LaPtGe2Sn [I4mm] by HSE → incompressibility 97 GPa
AgYAl4 [Immm] by GGA-PBEsol → incompressibility 71 GPa
W3TaN4 [Pm] by GGA-PBEsol → incompressibility 297 GPa
Cu3InFe2S6 [#5] by PET-OMat-S (machine-learned potential) (remark: not the ground state) → incompressibility 56 GPa
Hg5S2Te3 [#160] by Stillinger-Weber (force field) → incompressibility 49 GPa
SrAuSi [#51] by GGA-PBEsol → incompressibility 64 GPa
LiLa2C3O9F [#187] by GGA-PBEsol → incompressibility 98 GPa
Hf3Zr3Rh4Cu2 [I4/mmm] by GGA-PBEsol → incompressibility 168 GPa
Nb3HfCN3 [#99] by MACE-MPA-0 (machine-learned potential) → incompressibility 304 GPa
TaB2 [#59] by rev-vdW-DF2 → incompressibility 254 GPa; vs expt.: TaB2 (AlB2-type hexagonal, P6/mmm): bulk modulus = 336.3 GPa (powder, equation of state from high-pressure X-ray diffraction)
Hf3ZrV4Ge4 [#107] by GGA-PBEsol → incompressibility 167 GPa
V6AlGe [#38] by PET-OMat-S (machine-learned potential) → incompressibility 163 GPa